We ran HSE06 on double perovskite ReBa₂LiO₆ (Fm3̄m, no. 225) and found that its theoretical direct gap Eg^dir is 3.30 eV.

We ran r²SCAN on NaLaMn2Si2 (P4mm) and found that its net magnetic moment μ is 0.00 Bohr magnetons per atom.

We ran PBE on 2H delafossite AlAuO₂ and found that its theoretical bandgap is 0.62 eV.

When Ti4Re2Cu (I4mm) is calculated with r²SCAN, the net magnetic moment μ is 0.00 Bohr magnetons per atom.

We ran HSE06 on ThAu₂CaO₄ (C2/m, no. 12) and found that its cell volume per atom is 17.9 Å³/atom.

When LuLiS₂ (P3̄m1, no. 164) is calculated with HSE06, the theoretical bandgap is 2.88 eV.

When V₃KTe₃ (P6̄, no. 174) is calculated with PBEsol, the E_f is -0.47 eV per atom.

When WZnBa₂O₆ (Fm3̄m, no. 225) is calculated with PBEsol, the E_f is -2.54 eV per atom.

When FeBiO₃ (P4mm, no. 99) is calculated with r2SCAN+U, the E_f is -1.52 eV per atom.

When AgBiOS (P4/nmm) is calculated with r²SCAN, the net magnetic moment μ is 0.00 Bohr magnetons per atom.

When SnZrFe₂ (Fm3̄m, no. 225) is calculated with PBE, the net magnetic moment μ is 0.00 Bohr magnetons per atom.

When Nb₂HgCTe₂ (P3̄m1, no. 164) is calculated with r²SCAN, the volumetric mass density is 8.10 g/cm^3, the energy relative to competing phases is 17 meV atom⁻¹, the atomisation energy per atom is 4.73 eV per atom and the DOS at EF is 0.18 per eV per atom.

When RuMgSr₂O₆ (I4/m, no. 87) is calculated with PBE, the net magnetic moment μ is 0.20 Bohr magnetons per atom.

When Ni₂La₉Te₈ (R3̄m, no. 166) is calculated with r²SCAN, the volumetric mass density is 6.56 g/cm^3, the energy relative to competing phases is 23 meV atom⁻¹, the atomisation energy per atom is 4.87 eV per atom and the DOS at EF is 0.65 per eV per atom.

We ran r²SCAN on Ni3Sn-type LaAl3 (P63/mmc) and found that its shear modulus is 42 GPa and its Young's modulus is 103 GPa.

When Be₂Ni₄Ta (P4₂/mnm, no. 136) is calculated with r²SCAN, the theoretical bandgap is 0.00 eV.

We ran PBE+U on CoFeO3 (R3c) and found that its theoretical bandgap is 1.49 eV.

We ran HSE06 on Li2HfAs2 (P-3m1) and found that its theoretical bandgap is 0.00 eV.

When LuHS₂ (P2₁/m, no. 11) is calculated with r²SCAN, the cell volume per atom is 18.0 Å³/atom.

When ThGdGe₄ (P6/mmm, no. 191) is calculated with r²SCAN, the site magnetic moment (max.) is 7.09 μB, the saturation magnetic polarisation Js is 0.00 T, the Fermi-level spin polarization magnitude is 0.0 % and the ferromagnetic stabilization energy relative to the lowest competing magnetic order is -3 meV per magnetic atom.

When FeCsGeO₄ (P6₃, no. 173) is calculated with r²SCAN, the E_f is -1.84 eV per atom.

We ran PBEsol on LuCrB4 (Cmmm) and found that its site magnetic moment (max.) is 0.69 μB, its saturation magnetic polarisation Js is 0.00 T, its Fermi-level spin polarization magnitude is 0.0 % and its ferromagnetic stabilization energy relative to the lowest competing magnetic order is -20 meV per magnetic atom.

In experiments on Cs3As7 (Pbca), the volume is 36.98 Å³/atom (diffraction). When Cs3As7 (P21/m) is calculated with r2SCAN+rVV10, the cell volume per atom is 37.6 Å³/atom.

When CdCs₂TeI₂ (Imm2, no. 44) is calculated with r2SCAN+rVV10, the theoretical bandgap is 2.67 eV.